PET-OMAD-S+D3(BJ) (machine-learned potential) gives AgAlGeS4 (#82) an atomic volume of 20.7 A^3/atom. BLYP predicts that B2Al2AsSb3 (#42) has an atomic volume of 24.0 A^3/atom. DFT-PBEsol gives NiPt (#38) (+1% uniaxial deformation along [001]) an atomic volume of 13.0 A^3/atom. DFT (r2SCAN) predicts that NaCuIn2Se4 (#39) has an atomic volume of 27.5 A^3/atom. SevenNet-l3i5 (machine-learned potential) gives CdSnGeO5 (C2/c) an atomic volume of 13.4 A^3/atom. WC predicts that Li4HF3 (#221) (+0.75% uniaxial deformation along [111]) has an atomic volume of 8.2 A^3/atom. DFT-PBEsol gives BiTaO4 (#13) an atomic volume of 13.2 A^3/atom. As measured, BiTaO4 (Pnna) has a volume of 13.72 Å³/atom (diffraction). CHGNet 0.3.0 (machine-learned potential) predicts that Cu4O3 (I41/amd) (-0.8% biaxial strain in the (110) plane) has an atomic volume of 12.3 A^3/atom. When unstrained Cu4O3 (I41/amd) is measured, the volume is 12.09 Å³/atom (diffraction).